DFT results

CaCs2GeBr6 (Fm-3m, No. 225)
functional: r2SCAN+rVV10
V/N: 35.0 Å³ per atom

K2Ag2ThS4 (C2/m)
functional: r2SCAN+rVV10 shifted to the HSE06 gap
calculated excess of the optical onset over the energy gap: 0.50 eV
direct absorption edge (α = 10 μm⁻¹): 3.52 eV
direct contribution to the absorption coefficient at 589 nm: 0.00 per μm
η_max of an ideal 0.5 μm thick solar cell (direct transitions only): 6.5 %

IrRuSrAs2 (I-4m2, No. 119)
functional: r2SCAN
Im ε_inter at ħω = 0.5 eV: 14
Im ε_inter at ħω = 0.75 eV: 6.9
Im ε_inter at ħω = 1 eV: 12
Im ε_inter at ħω = 1.25 eV: 12
Im ε_inter at ħω = 1.5 eV: 18
Im ε_inter at ħω = 2 eV: 16

Rh2Ge (P63/mmc)
functional: r2SCAN
V/N: 13.9 Å³ per atom
expt.: Rh2Ge (Pnma): volume 13.73 Å³/atom (diffraction)

Pd5Mg2Sb (Pbam, No. 55)
functional: r2SCAN
Sb NQCC (absolute value): 70.0 MHz
highest ν_NQR(Sb): 21.0 MHz

Co2ScSnO6 (R3)
functional: r2SCAN+U
C15: 0.1 GPa

Yb2Pt (Pnma)
functional: r2SCAN
Im ε_inter at ħω = 3 eV: 6.3
Im ε_inter at ħω = 5 eV: 5.3

Np2CrS6 (P21/c, No. 14)
functional: r2SCAN
Fermi-level density of states g(E_F) in the presence of SOC: 0.27 per eV per atom

antimony(III) bromide (Pnma, No. 62)
functional: r2SCAN+rVV10
b-axis electron effective mass: 0.64 mₑ
m_e*[001]: 1.2 mₑ
conduction-band effective mass along a: 1.8 mₑ

Al3LuPb2O8 (Pn-3m, No. 224)
functional: r2SCAN
modulus of elasticity in shear: 52.7 GPa
elastic modulus: 136 GPa
Poisson coefficient: 0.29
ρ_calc: 6.38 g/cm3
incompressibility K: 110 GPa
universal anisotropy index A^U: 0.61

GaRh3Mg3 (Cmmm, No. 65)
functional: r2SCAN
real part ε_1 of the complex permittivity for 633 nm light: -2.7
imaginary part of the relative permittivity at 633 nm: 17

C14H7N3O6 (P2/c, No. 13)
functional: HSE06
calculated electronic band gap: 3.14 eV

InPt2Dy (P63/mmc, No. 194)
functional: r2SCAN
modulus of elasticity in shear: 40.7 GPa
elastic modulus: 111 GPa
Poisson coefficient: 0.37
ρ_calc: 13.8 g/cm3
incompressibility K: 136 GPa
universal anisotropy index A^U: 0.22

TiMgSc2N (P4/mmm, No. 123)
functional: r2SCAN
Sc 3d PDOS at E_F (states/eV/Sc atom): 0.66
Ti 3d PDOS at E_F (states/eV/Ti atom): 1.34
N 2p PDOS at E_F (states/eV/N atom): 0.034

MgCuNaSe2 (P2/c, No. 13)
functional: HSE06
calculated electronic band gap: 3.11 eV

jalpaite CuAg3S2
functional: r2SCAN
V/N: 18.3 Å³ per atom
expt.: volume 18.41 Å³/atom (diffraction)

MnNiMg6O8 (P4/mmm, No. 123)
functional: r2SCAN+U
K/G: 1.43
longitudinal sound velocity: 8.80 km s⁻¹
shear wave velocity: 5.30 km s⁻¹
average sound velocity: 5.86 km s⁻¹
Debye temperature T_D: 823 K
minimum lattice contribution to the thermal conductivity: 2.4 W/m·K

GaSr3Sb3 (P21/c, No. 14)
functional: r2SCAN+rVV10
band center ε_5p − E_VBM of occupied Sb states: -1.72 eV

PdY6Te5 (C2/m, No. 12)
functional: r2SCAN+rVV10
Im ε_inter at ħω = 3 eV: 5.6
Im ε_inter at ħω = 5 eV: 9.0

InZnPdTi (F-43m, No. 216)
functional: r2SCAN
optical absorption per unit volume of a small spherical particle in water between 400 and 700 nm: 11 μm²/μm³
optical absorption per unit volume of a small spherical particle in water between 700 and 1350 nm: 5.8 μm²/μm³

NpBiK2S4 (P2/m, No. 10)
functional: r2SCAN+rVV10
3p-projected electron count per K site in the occupied bands: 6.0
band center ε_3p − E_VBM of occupied K states: -14.39 eV
6s-projected electron count per Bi site in the occupied bands: 2.0
band center ε_6s − E_VBM of occupied Bi states: -10.89 eV
6p-projected electron count per Bi site in the occupied bands: 2.1
6d-projected electron count per Np site in the occupied bands: 1.9

Rb4I2BrCl (P2/m)
functional: r2SCAN+rVV10
calculated electronic band gap: 4.29 eV

C6H4B2Cl6N2Se (C2/c)
functional: r2SCAN+rVV10
E_f: -0.44 eV/atom

GaBiSe3 (P21/m, No. 11)
functional: r2SCAN+rVV10
energy above hull (E_hull): 102 meV/atom
cohesive energy of the solid: 3.20 eV/atom
ρ_calc: 5.72 g/cm3
heat of formation with spin-orbit effects included: -0.411 eV/atom

Rh5Ta4Sb5 (I-4, No. 82)
functional: r2SCAN+SOC
r2SCAN band gap with spin-orbit coupling: 1.13 eV

Rb2Cu(SO4)2·6H2O (P21/c, No. 14)
functional: r2SCAN
V/N: 11.0 Å³ per atom
expt.: volume 11.08 Å³/atom (298 K, diffraction)

AuAg5 (P4/mmm, No. 123)
functional: r2SCAN
plasma energy: 8.53 eV
root mean square (RMS) electron velocity on the Fermi surface: 13.7 ×10⁵ m/s
bulk resistivity × electron mean free path: 9.58 ×10⁻¹⁶ Ω m²
min. plasma freq.: 8.24 eV
largest intraband plasma frequency: 8.67 eV
ρλ along the most favorable axis: 9.15 ×10⁻¹⁶ Ω m²

FrLa3F10 (Fm-3m)
functional: r2SCAN shifted to the HSE06 gap
n(0): 1.56
electronic contribution to the dielectric constant: 2.43
real refractive index (589 nm): 1.57
Abbe value: 90
direct absorption edge (α = 1 μm⁻¹): 9.02 eV
calculated excess of the optical onset over the energy gap: 0.11 eV

ThCeCs2Se4 (P2/m, No. 10)
functional: r2SCAN+rVV10
5f-projected electron count per Th site in the occupied bands: 0.5
occupied Th 5f band center relative to the Fermi level: -3.41 eV
4p-projected electron count per Se site in the occupied bands: 4.7
occupied Se 4p band center relative to the Fermi level: -3.91 eV

HfTiW4 (F-43m)
functional: r2SCAN
first-neighbor distance r(W–W): 2.66 Å
Hf–W nearest-neighbor distance: 3.12 Å
Ti–W nearest-neighbor distance: 3.12 Å

C11H15Cl6NO3 (P21, No. 4)
functional: HSE06
calculated electronic band gap: 5.31 eV

BiAgY4S8 (R3m, No. 160)
functional: r2SCAN+rVV10
Ag–S nearest-neighbor distance: 2.55 Å
Y–S nearest-neighbor distance: 2.60 Å
Bi–S nearest-neighbor distance: 2.71 Å